DFT results

## tetragonal GaCoGe (P4/nmm)
LDA results
remark: doubtful
second-order elastic constant C44: 77.94 GPa
Poisson's ratio (Voigt–Reuss–Hill average): 0.285
polycrystalline P-wave velocity: 5.576 km s⁻¹
polycrystalline shear wave velocity: 3.055 km s⁻¹
Debye temperature ΘD from the average sound velocity: 424.6 K

## monoclinic AlCaCuSe3 (Cm)
LDA results
calculated Eg^dir: 0.604 eV

## rhombohedral Pd2TiZrSi2 (R3m)
PBEsol results
remark: without LO-TO splitting
highest optical phonon frequency at Γ: 321 cm⁻¹

## tetragonal CoSr2O3Cl (P4/nmm), spin-paired calculation
r2SCAN+rVV10 results
mean atomic volume: 14.8 Å³/atom
measured: CoSr2O3Cl (P4/nmm): volume = 15.22 Å³/atom (diffraction)

## TiCr2Pt9 (P4/mmm)
r²SCAN results
second-order elastic constant C13: 189.2 GPa
second-order elastic constant C33: 352.6 GPa
second-order elastic constant C44: 115.5 GPa
maximum site-projected spin moment: 3.269 μB
Poisson's ratio (Voigt–Reuss–Hill average): 0.318
polycrystalline P-wave velocity: 4.633 km s⁻¹

## Ba4Al6O12Se (I-43m)
r²SCAN results
D_calc: 3.751 g/cm3
average distance from each atom to its closest neighbor: 1.984 Å
a: 9.545 Å
⟨d⟩ from the Se site to its 4 NNs: 3.262 Å

## tetragonal ZrNH (P4222)
PBEsol results
energy relative to the ordered F-43m structure: 229.5 meV atom⁻¹

## orthorhombic Zr3SrBa2O9 (Pmm2)
PBEsol results
ΔEf: -3.40 eV per atom